First-principles data

With r2SCAN, we obtain for SnGe in F-43m, No. 216 a ρ of 5.52 g cm⁻³, a cohesion energy of 3.54 eV/atom and a total DOS at the Fermi energy of 0.003 per eV per atom.
Calculations on β-InSe in P63/mmc with DD-r2SCANH with spin-orbit coupling yield a theoretical E_g of 1.50 eV. In experiments on InSe (P63/mmc), the band gap is 1.34 eV (as the energy of the lowest free exciton, at 17 K, by optical absorption, on a single crystal).
Calculations on Ni3WO6 in R3 with r2SCAN+U yield a maximum magnetic moment on an individual atom of 1.68 μB, a μ_0M of 0.00 T and an energy of the lowest non-ferromagnetic order relative to the ferromagnetic state of -7 meV per magnetic atom.
With GW (G₀W₀@r2SCAN), we obtain for Cd4Ta2O9 in P-3c1, No. 165 (start: r²SCAN) a theoretical E_g of 4.10 eV.
With r2SCAN, we obtain for Ca3IrO5 in P4/mmm, No. 123 an E_form of -2.18 eV/atom.
With r2SCAN, we obtain for YScMnNiIr in C2, No. 5 a net magnetic moment μ of 0.00 μB per atom.
With r2SCAN, we obtain for Ti3W5Ir2 in P4/mmm, No. 123 a ρ of 15.53 g cm⁻³, an energy relative to competing phases of 22 meV per atom, a cohesion energy of 7.24 eV/atom and a total DOS at the Fermi energy of 0.54 per eV per atom.
With r2SCAN, we obtain for Ni2Pd13 in P-1, No. 2 an atomic volume of 14.5 Å^3/atom.